First-principles data

Within vdW-DF2, γ′-Ni3Al (Pm-3m) (-1.6% uniaxial strain along [111]) is found to have a density of states within about 0.2 eV of the Fermi energy of 0.955 states/eV per atom, an average Fermi velocity of 2.322 10⁵ m/s, a spin polarisation in the vicinity of the Fermi level of -43.28 %, a largest atomic spin magnetic moment of 0.241 μB, a strain energy per atom of 2.382 meV/atom and a uniaxial stress (tension positive) of -3.980 GPa. Experimentally, unstrained Ni3Al (cubic Cu3Au type (L1_2), Pm-3m) has an ordered moment of 0.075 μB (for Ni, magnetisation).

Within rev-vdW-DF2, 1T-hafnium diselenide (P-3m1, No. 164) (shear strain of +3.38% between the [11-20] and [1-100] directions) is found to have a calculated direct band gap of 1.147 eV. Experiment gives unstrained HfSe2 (1T, P-3m1) a smallest direct gap of 2.02 eV (reflectivity).

Hf3O18Y4Zr3 (Cm, No. 8) (P = 2.5 GPa) was studied in DD-r2SCANH, where its calculated bandgap equals 5.33 eV.

Within rev-vdW-DF2, W3Se2Te4 (P-6m2) (-1% biaxial strain in the (0001) plane) is found to have a strain energy per atom of 2.759 meV/atom and an average in-plane normal stress (+ tensile, − compressive) of -1.780 GPa.

Zr6W (R-3) was studied in DFT-PBEsol, where its volume equals 21.0 A^3/atom.

Within DFT-PBEsol, AlCuNi2 (P2/m, No. 10) (remark: doubtful) is found to have an average Fermi velocity of 3.183 10⁵ m/s.

Within rVV10, C3H3IN2O3 (P21/m, No. 11) is found to have a formation energy per atom of -0.13 eV/atom.

HgN6 (P21/c, No. 14) (-1.5% (100) biaxial strain) was studied in rev-vdW-DF2 (remark: doubtful), where its average electron effective mass equals 6.30 m0.

Within DFT-HSE06, Au4Hf (I4/m, No. 87) is found to have a density of states within about 0.2 eV of the Fermi energy of 0.175 states/eV per atom.

Co4NiSi9W (R3m, No. 160) (uniaxially strained by -2.4% along [1-100]) was studied in MACE-MPA-0 (machine-learned potential), where its volume equals 13.3 A^3/atom.

Within SOGGA, MgNb2S4 (Pnnm, No. 58) is found to have a formation energy per atom of -1.35 eV/atom.

Fe2Si2U (I4/mmm, No. 139) (+2.25% (001) biaxial strain) was studied in DFT-r2SCAN (remark: doubtful), where its density of states within about 0.2 eV of the Fermi energy equals 0.615 states/eV per atom, its spin polarisation in the vicinity of the Fermi level equals -35.91 %, its largest atomic spin magnetic moment equals 2.489 μB, its strain energy per atom equals 12.29 meV/atom and its average in-plane normal stress (+ tensile, − compressive) equals 4.449 GPa.

Within PBEsol+DMFT, Fe10Ga5Si (Immm, No. 71) is found to have a largest long-lived d-shell local moment in the paramagnetic state of 2.331 μB and a largest unscreened (instantaneous) d-shell local moment of 2.614 μB.

Within SevenNet-l3i5 (machine-learned potential), CCdHf2Mn (P4/mmm, No. 123) is found to have a Hill-averaged shear modulus GH of 47.95 GPa, an E_Hill of 127.7 GPa, a C11 of 250.7 GPa, a C12 of 64.02 GPa, a C13 of 87.04 GPa and a C33 of 170.2 GPa.

Within LAK, HgMgSn2Te4 (P2/m, No. 10) is found to have a calculated bandgap of 0.00 eV.

Al12Cr (Im-3, No. 204) was studied in SevenNet-l3i5 (machine-learned potential), where its volume equals 16.2 A^3/atom.

Within DFT-r2SCAN, Fe7Pd9 (I4/mmm) (remark: not the ground state) is found to have a volume of 14.1 A^3/atom.

Within DFT-r2SCAN, Li2MgZrSeS3 (Pm) is found to have a calculated direct band gap of 1.037 eV.

Within DFT-PBEsol, ordered AlP0.8Sb0.2 (R3m, No. 160) (uniaxially strained by -0.75% along [0001]) is found to have a density of states within about 0.2 eV of the Fermi energy of 0.056 states/eV per atom, a strain energy per atom of 0.526 meV/atom and a uniaxial stress (tension positive) of -0.979 GPa.

Ag4Au4Cd (I4/mmm, No. 139) was studied in MACE-MPA-0 (machine-learned potential), where its bulk modulus B0 equals 96 GPa.

ordered MoSe1.5Te0.5 (Pm, No. 6) was studied in rVV10, where its density of states within about 0.4 eV of the Fermi energy equals 0.340 states/eV per atom.

NiTa4 (I4/m, No. 87) (using the Ta4Rh cell parameters) was studied in DFT-r2SCAN, where its mean nearest-neighbor separation equals 2.775 Å and its average distance from the Ni site to its 8 nearest neighbors equals 2.775 Å.

Within DFT-HSE06, CdLi2SiTe4 (I-42m, No. 121) is found to have a calculated bandgap of 2.09 eV.

HfMo8 (I4/mmm) was studied in DFT-PBEsol, where its bulk modulus B0 equals 252 GPa.